Calculations on Hf₂V₂C₃N in Pmmm, #47 with PET-OMAD-S (machine-learned potential) yield a Voigt–Reuss–Hill shear modulus of 175.8 GPa, a VRH Young's modulus of 430.9 GPa, a Voigt-Reuss-Hill Poisson ratio ν_VRH of 0.226, a polycrystalline longitudinal sound velocity of 7.038 km/s, a S-wave velocity of the polycrystalline material of 4.189 km/s and a θD from the mean sound velocity of 629.6 K.
With r2SCAN meta-GGA, we obtain for WPtAg in P4/nmm a mean atomic volume of 16.0 A^3/atom.
Calculations on Yb₂AgRu₃Si₄ in C222, #21 with r2SCAN meta-GGA yield an average bond length from Ag to its 4 closest atoms of 2.509 Å.
Calculations on TiFe₂Co₂Au in Imm2, #44 (ε_biax = +2% in the (001) plane) with GGA-PBEsol (remark: doubtful) yield a density of states within about 0.2 eV of the Fermi energy of 0.787 states/eV per atom, a near-EF spin polarization of -37.03 %, a largest atomic spin magnetic moment of 2.210 μ_B, a strain-induced change in total energy of 9.492 meV/atom and a mean biaxial stress (tension positive) of 5.923 GPa.
With optB86b-vdW, we obtain for KAcPb₂Se₄ in I4/mmm, #139 a formation energy from the elements of -1.19 eV/atom.
With r2SCAN meta-GGA, we obtain for Ag₂ZnGa in Fmmm, #69 an a-axis lattice constant of 5.761 Å, a cell length b of 5.768 Å, a unit-cell edge length c of 7.804 Å, a mass density of 8.986 g/cm³, an average nearest-neighbor distance of 2.821 Å and an average bond length from Ga to its 12 closest atoms of 2.842 Å.
Calculations on CsLaO₂ in P6₃/mmc, #194 with r2SCANh yield a calculated Eg (direct) of 4.165 eV.
Calculations on GaIn4As3Bi2 in R3m with GGA-PBEsol yield a mean atomic volume of 30.7 A^3/atom.
Calculations on CoCu₃Al₂ in Cmmm, #65 with r2SCAN+rVV10 yield a density of states within about 0.2 eV of the Fermi energy of 0.587 states/eV per atom.
Calculations on Cs₂HfF₆ in P3̄m1, #164 with r2SCAN meta-GGA yield a mass density of 5.287 g/cm³, an average nearest-neighbor distance of 2.250 Å, an a-axis lattice constant of 6.381 Å, a unit-cell edge length c of 4.973 Å and a mean distance between the cesium site and the 12 closest atoms of 3.209 Å. In the lab, Cs2HfF6 (P-3m1) shows a = 6.39, c = 5 Å (diffraction).
Calculations on LuHAt2 in P63/mmc with HSE06+D3 yield a calculated band gap Eg of 3.31 eV.
With DFT-LDA, we obtain for ZrTi2TaN4 in R3m (remark: doubtful: it includes the strain energy of another functional's geometry) a formation energy from the elements of -2.18 eV/atom.
Calculations on SrCaMgSe₃ in C2/c, #15 with evGW@r2SCAN yield a calculated Eg (direct) of 3.999 eV.
With GGA-PBEsol, we obtain for ordered MgS₀.₂Se₀.₈ in R3m, #160 a hole eff. mass (directional harmonic avg.) of 0.610 m0, a Voigt–Reuss–Hill shear modulus of 15.53 GPa, a VRH Young's modulus of 42.15 GPa, a C11 of 75.24 GPa and a C12 of 38.52 GPa.
With rSCAN, we obtain for MgRh₂Si in Fm3̄m, #225 a mean atomic volume of 13.2 A^3/atom.
Calculations on Y₂SnN₂ in I4/mmm, #139 with MACE-MPA-0 (machine-learned potential) (remark: doubtful: it relaxed to a cell whose proportions differ from the given one's by over 8%) yield a C44 of 3.69 GPa, a Voigt-Reuss-Hill Poisson ratio ν_VRH of 0.320, a polycrystalline longitudinal sound velocity of 4.065 km/s, a S-wave velocity of the polycrystalline material of 2.091 km/s and a θD from the mean sound velocity of 263.9 K.